| formula | symmetry | system | experiment | theory | remark | result |
|---|---|---|---|---|---|---|
| chromium(III) telluride | R-3 | - | Cr2Te3 (P-31c): volume = 24.27 Å³/atom (diffraction) | GGA-PBEsol | - | volume 23.7 Å³ per atom |
| SrBiO2I | Cmcm | uniaxial strain ε = -1.5% along [100] | - | PET-OMAD-S (machine-learned potential) | without LO-TO splitting | top optical phonon 510 cm⁻¹ |
| ordered Hf0.5Ti0.5CrN2 | P2/m | - | - | SCAN | doubtful | density of states within about 0.2 eV of the Fermi level 0.201 states/eV per atom; spin polarisation near the Fermi level -91.14 %; largest spin moment on one atom 2.448 μB |
| gallium selenide | - | two-dimensional crystal, uniaxial strain of +1.5% parallel to the shortest primitive vector, no Poisson relaxation | - | r²SCAN | - | mean distance to the nearest neighbour 2.453 Å; height between the outermost atoms 4.730 Å; shortest distance from Se to its first shell of neighbours 2.466 Å; longest distance from Se to its first shell of neighbours 2.476 Å |
| K3Ru2OBr10 | I4/mmm | - | - | GGA-PBEsol | - | volume 29.0 Å³ per atom |
| 2H-zinc selenide | - | - | band gap = 2.8 eV (wurtzite, 0 K, direct) | GGA-PBEsol | - | calculated band gap 1.28 eV |
| CdI2-type platinum diselenide | - | -2% biaxial strain parallel to (0001) | - | LDA | - | density of states within about 0.2 eV of the Fermi level 0.253 states/eV per atom; mean Fermi velocity 4.725 10⁵ m/s; energy relative to the unstrained cell 10.67 meV/atom; mean in-plane stress, positive in tension -4.332 GPa |
| CdCl2-type nickel chloride | R-3m | -4.5% biaxial (0001) strain at constant perpendicular cell length | unstrained NiCl2 (R-3m): ordered moment = 2.11 μB (for Ni) | r²SCAN | - | largest spin moment on one atom 1.535 μB |
| NaLaSeTe | R3m | - | - | HSE06@PBE | - | calculated smallest direct gap 3.163 eV |
| iron(II) chromate | - | two-dimensional crystal | - | GGA-PBEsol | - | energy of formation -1.47 eV per atom |
| NaPdVF6 | P31c | - | - | r²SCAN | - | net moment 0.00 μB per atom |
| Pd | Fm-3m | - | volume = 14.71 Å³/atom (diffraction) | GGA-PBE | - | volume 15.5 Å³ per atom |